Simulation summary

| Crystal | Symmetry | System | Functional | Remark | Result | experiment |
|---|---|---|---|---|---|---|
| AlInO$_{3}$ | Imma | under an applied pressure of 9 GPa | LDA | - | calculated direct gap E$_{g}$,dir 2.351 eV | - |
| fluorite-type CoSi2 | Fm-3m | +2.4% biaxial strain in the (001) plane | PBEsol | - | calculated energy band gap 0.0 eV | - |
| CoFe$_{6}$Mn | P4/mmm | ε$_{biax}$ = -1.5% in the (001) plane, all other strains zero | PBE | - | average nearest-neighbor distance 2.425 angstrom; minimum first-shell coordination distance d$_{min}$ of Co 2.437 angstrom; longest Co bond length in the first coordination shell 2.437 angstrom | - |
| WPt | Pmma | -3% biaxial strain in the (100) plane | LDA | - | average volume per atom 14 A^3/atom | - |
| neodymium oxysulfide | P-3m1 | - | PBEsol | - | lattice parameter a 3.887 angstrom; lattice parameter c 6.694 angstrom; calculated density 6.685 g/cm³; average nearest-neighbor distance 2.446 angstrom | a = 3.946, c = 6.788 Å (powder XRD), density = 6.22 g/cm³ |
| galena (PbS) | Fm-3m | +0.75% biaxial strain in the (001) plane | optB86b-vdW | - | calculated direct gap E$_{g}$,dir 0.441 eV | unstrained PbS (rocksalt, Fm-3m): smallest direct gap = 0.41 eV (300 K, direct) |
| SiGe$_{5}$Sb$_{8}$ | Pm | - | PBEsol | - | DOS near E$_{F}$ (about ±0.4 eV) 0.317 states/eV per atom | - |
| hafnium oxide | P4$_{2}$/nmc | +3% axial strain along [100] at fixed cross-section | GW (G0W0 from LDA) | - | calculated energy band gap 6.2 eV | unstrained HfO2 (phase not stated): band gap = 6.07 eV |
| BiRuO3 | P4mm | - | PW91 | - | DOS near E$_{F}$ (about ±0.4 eV) 0.540 states/eV per atom | - |
| manganese carbonate | R-3c | under an applied pressure of 5 GPa | PBEsol | without LO-TO splitting | highest phonon wavenumber at q = 0 (without LO–TO splitting) 1423 cm⁻¹ | MnCO3 (rhodochrosite (calcite type), R-3c) at ambient pressure: highest zone-centre phonon = 1419 cm⁻¹ (300 K, Raman spectroscopy) |
| InGa$_{2}$BAs$_{4}$ | Pm | +3.6% (001) biaxial strain | HSE06 | doubtful: the step to a band edge, which was taken from another method's bands, may not hold here | calculated direct gap E$_{g}$,dir 0.383 eV | - |
| mercury sulfide | P6$_{3}$mc | -1.5% (10-10) biaxial strain | SevenNet-l3i5+D3(BJ) (machine-learned potential) | - | ΔE vs. the undeformed cell 2.070 meV/atom; average in-plane stress (σ$_{xx}$ + σ$_{yy}$)/2 (tensile > 0) -0.843 GPa | - |
| ZnPbS$_{2}$ | P3m1 | - | r²SCAN | - | calculated density 5.336 g/cm³; average nearest-neighbor distance 2.461 angstrom; lattice parameter a 3.898 angstrom; lattice parameter c 7.963 angstrom; mean distance d$_{avg}$ of the 4 nearest atoms from the Zn site 2.365 angstrom | - |
| Ru$_{2}$TaTi | Fm-3m | - | MACE-MPA-0 (machine-learned potential) | - | average volume per atom 15 A^3/atom | - |
| Sn$_{3}$NbS$_{4}$Se$_{4}$ | - | isolated sheet | PBE | - | average nearest-neighbor distance 2.584 angstrom; distance between the outermost atomic planes 3.404 angstrom; lattice parameter a 3.710 angstrom; unit cell dimension b 13.24 angstrom; mean distance d$_{avg}$ of the 6 nearest atoms from the Nb site 2.567 angstrom | - |
| Mo$_{2}$W$_{3}$TaN$_{6}$ | P3m1 | - | r²SCAN | - | average volume per atom 10 A^3/atom | - |
| strontium selenogallate | Cccm | -1.2% (010) biaxial strain | LDA | doubtful | hole effective mass m$_{h}$* harmonically averaged over directions 0.673 mₑ | - |
| Ti$_{3}$HfSe$_{8}$ | I-42m | - | MACE-MPA-0 (machine-learned potential) | - | formation energy -0.8 eV/atom | - |
| CdHg$_{2}$Te$_{3}$ | Imm2 | in the unit cell of Hg$_{2}$ZnTe$_{3}$ | PBE | - | average nearest-neighbor distance 2.809 angstrom; mean distance d$_{avg}$ of the 4 nearest atoms from the Cd site 2.805 angstrom | - |
| Al$_{2}$TiLa$_{3}$O$_{9}$ | P4/mmm | +2% (001) biaxial strain | AM05+U | - | DOS near E$_{F}$ (about ±0.4 eV) 0.189 states/eV per atom; spin polarization P close to the Fermi level 60.24 %; highest spin moment of any atom 0.641 μB | - |
| HfTiS4 | P-3m1 | -2% biaxial strain in the (0001) plane | PBE+D3(BJ) | - | ΔE vs. the undeformed cell 9.704 meV/atom; average in-plane stress (σ$_{xx}$ + σ$_{yy}$)/2 (tensile > 0) -3.713 GPa | - |
| HgIn2S4 | I-4 | - | PET-OMat-S (machine-learned potential) | without LO-TO splitting | highest phonon wavenumber at q = 0 (without LO–TO splitting) 302 cm⁻¹ | - |
| bismuth telluride | - | isolated sheet | SCAN | - | electron affinity 4.5 eV | - |
| Nb$_{2}$InScO$_{8}$ | P2 | strained +3% in shear between [001] and [010] | PBE | - | CBM effective mass 1.86 mₑ | - |
| Pd4SiGe | P-6m2 | - | revPBE | doubtful: it includes the strain energy of another functional's geometry | formation energy -0.4 eV/atom | - |
| AgLi$_{3}$ | Fm-3m | - | SevenNet-l3i5 (machine-learned potential) | - | relative energy vs. the P63/mmc polymorph -12.76 meV/atom | - |
| PVO$_{4}$ | Cmmm | +2.4% (001) biaxial strain | PBE+U | - | highest spin moment of any atom 1.716 μB | PVO4 (Cmcm): ordered moment = 0.8 μB (for V, at 2 K, by neutron diffraction, on a powder) |
| rock-salt scandium nitride | - | uniaxial [001] strain of +2% | PBE | - | average volume per atom 12 A^3/atom | unstrained ScN (Fm-3m): volume = 11.46 Å³/atom (diffraction) |
| zinc-blende indium phosphide | F-43m | uniaxial [001] strain of +1.6% | PBEsol | - | ΔE vs. the undeformed cell 1.174 meV/atom; uniaxial stress (tension positive) 0.943 GPa | - |
| dysprosium oxytelluride | I4/mmm | - | PBE | - | lattice parameter a 3.951 angstrom; lattice parameter c 12.69 angstrom; calculated density 8.122 g/cm³; average nearest-neighbor distance 2.502 angstrom; minimum first-shell coordination distance d$_{min}$ of O 2.256 angstrom; longest O bond length in the first coordination shell 2.256 angstrom | a = 3.921, c = 12.39 Å (powder X-ray diffraction) |
| orthorhombic platinum silicide | - | -2.4% (001) biaxial strain | SevenNet-l3i5 (machine-learned potential) | - | ΔE vs. the undeformed cell 8.619 meV/atom; average in-plane stress (σ$_{xx}$ + σ$_{yy}$)/2 (tensile > 0) -3.839 GPa | - |
| CdGeO$_{2}$ | P4mm | - | r2SCAN+rVV10 | - | CBM effective mass 0.45 mₑ | - |